DFT results

cubic RbTaO3
functional: r²SCAN+D3(BJ)-ATM
volume: 13.1 Å³ per atom
experiment: RbTaO3 (C2/m): volume = 16.53 Å³/atom (diffraction)

ordered Ge0.75Si0.25O2 [#10]
functional: DFT-PBEsol
volume: 9.1 Å³ per atom

SnSi2 [#156]
functional: PBE+rVV10L
volume: 24.9 Å³ per atom

CoNi3Ge2Si2 [P4mm], -1.6% uniaxial strain along [001]
functional: DFT-PBEsol
volume: 11.9 Å³ per atom

TaW [#65], under uniaxial strain of +3% in the [100] direction
functional: PET-OMAD-S (machine-learned potential)
volume: 16.7 Å³ per atom

Ga4N3P [P-43m]
functional: r²SCAN+D3(BJ)
volume: 13.5 Å³ per atom

TiPt3Al8 [C222]
functional: MACE-MPA-0 (machine-learned potential)
volume: 16.7 Å³ per atom

Pr2O3 [#164], under uniaxial strain of +3% in the [1-100] direction
functional: SevenNet-0 (machine-learned potential)
volume: 16.2 Å³ per atom
experiment: unstrained Pr2O3 (P321): volume = 15.40 Å³/atom (diffraction)

CsPbBr2Cl [#123], (110) in-plane biaxial strain of +2%
functional: DFT-PBE
volume: 42.3 Å³ per atom

CoPtNi6 [P4/mmm]
functional: PET-OMat-S (machine-learned potential)
volume: 11.5 Å³ per atom

In3GaSe2S2 [#156], (0001) in-plane biaxial strain of -3.6%
functional: PBE+D3(BJ)
volume: 25.1 Å³ per atom

ordered Cd0.5Zn0.5Se [#156], P = 4 GPa
functional: PET-MAD-S 1.6 (machine-learned potential)
volume: 24.1 Å³ per atom